1. In5Sn2 (C2/m, monoclinic): GGA-PBEsol formation energy from the elements 0.00 eV atom⁻¹
2. hexagonal MnCoGe (P63/mmc): r2SCAN meta-GGA lattice parameter a 4.066 Å, c-axis lattice parameter 5.331 Å; vs experimental value: a = 4.067, c = 5.284 Å (neutron diffraction)